Computed values

ordered In0.5Al0.5P (P3m1)
functional: rSCAN
calculated band gap: 1.8 eV
experimental value: In0.5Al0.5P (zincblende random alloy, F-43m): smallest direct gap = 2.6 eV (film, low-temperature optical absorption)

cubic AlAs
functional: PBE+D3
volume: 23 Å³/atom
experimental value: volume = 22.67 Å³/atom (diffraction)

ordered Na0.75Li0.25Br (Pm-3m)
functional: PBEsol
volume: 25 Å³/atom

tetragonal H2Ti
functional: r2SCAN+rVV10
volume: 7 Å³/atom
experimental value: volume = 7.25 Å³/atom (diffraction)